First-principles data

Compound; Symmetry; System; Functional; Remark; Result; measured
rock-salt AgCl; -; -; DFT (PBE); -; electron effective mass 0.27 m_0; electron mass = 0.43 m_e (polaron)
KNbF3; Pm-3m; under 12 GPa pressure; DFT (r2SCAN); -; mean density of states in a window of roughly ±0.2 eV centred on E_F 0.983 states/eV per atom; -
SiGe; P63/mmc; -; SevenNet-l3i5 (machine-learned potential); -; bulk modulus 76 GPa; -
InTl4AlSb6; Cm; -; r2SCAN+rVV10; -; mean density of states in a window of roughly ±0.4 eV centred on E_F 0.098 states/eV per atom; -
GeSi3; R3m; -; GFN1-xTB (tight binding); -; theoretical lowest direct band-gap energy E_dir 0.987 eV; -
As2SeTe2; R-3m; -; PET-OMAD-S+D3(BJ) (machine-learned potential); -; bulk modulus 54 GPa; -
PtNi3Ge4; R3; -; DFT (PBEsol); doubtful; c lattice constant 7.818 Å; -
LaNi2ZnSi; I4mm; -; PET-OMat-S (machine-learned potential); without LO-TO splitting; top zone-centre optical mode 349 1/cm; -
Ba3RhCrO6; R-3c; -; DFT (r2SCAN); -; maximum site-projected spin moment 2.890 Bohr magnetons; -
Y2ScInN4; R3m; biaxially strained by -1.5% in the (0001) plane; DFT (PBEsol); -; cell volume per atom 12.8 A^3/atom; -
CdHF; F-43m; -; PET-OMat-S (machine-learned potential); without LO-TO splitting; top zone-centre optical mode 525 1/cm; -
Cd3ZnSe4; Pm; under 4 GPa pressure; DFT (PBEsol); -; minimum optical phonon frequency ω_min at the Γ point (imaginary modes negative) 19.17 1/cm; -
Ga3InN4; Cm; -; DFT (PBEsol); -; cell volume per atom 12.3 A^3/atom; -
HfTi4Se10; P-3m1; biaxially strained by -1.2% in the (0001) plane; PBE+D3(BJ); -; "mean density of states in a window of roughly ±0.4 eV centred on E_F 0.303 states/eV per atom; total energy per atom referenced to zero strain 2.953 meV atom⁻¹; mean biaxial stress (tension positive) -1.656 GPa"; -
LiAgCuS2; C2/m; -; DFT-LDA; doubtful: it includes the strain energy of another functional's geometry; E_f -0.31 eV atom⁻¹; -
LuScTa2O8; C2; -; MACE-MPA-0 (machine-learned potential); -; E_f -3.38 eV atom⁻¹; -
Ni3Cu3Sn2; R-3m; under 4 GPa pressure; AM05; -; mean density of states in a window of roughly ±0.2 eV centred on E_F 0.416 states/eV per atom; -
SnSiO4; P21; biaxially strained by +0.8% in the (100) plane; DFT (PBE); -; "maximum first-shell Si–neighbour separation r_max 1.641 Å; strain component in the direction normal to (100) -0.680 %"; -
HgCuBr2; P-4m2; -; PBE+D4; -; cell volume per atom 25.8 A^3/atom; -
SnPbBr4; P2/m; -; rev-vdW-DF2; -; "volumetric mass density 5.124 g/cm3; mean nearest-neighbour distance 3.024 Å; lattice constant a 6.318 Å; lattice parameter b 4.373 Å; c lattice constant 7.572 Å; conventional unit-cell parameter β 90.01 °"; -
In5AlAs4N2; Pmm2; -; DFT (PBEsol); -; cell volume per atom 22.1 A^3/atom; -
delafossite ScCuO2; R-3m; under 1.5 GPa pressure; DFT (r2SCAN); -; cell volume per atom 12.7 A^3/atom; ScCuO2 (R-3m) at ambient pressure: volume = 12.75 Å³/atom (diffraction)
hexagonal Li3P; P63/mmc; -; RPBE+D3; -; cell volume per atom 14.1 A^3/atom; volume = 14.63 Å³/atom (167 K, diffraction)
Ba2PbSnO6; P4/mmm; biaxially strained by +0.5% in the (001) plane; SevenNet-l3i5 (machine-learned potential); -; "total energy per atom referenced to zero strain 0.597 meV atom⁻¹; mean biaxial stress (tension positive) 1.213 GPa"; -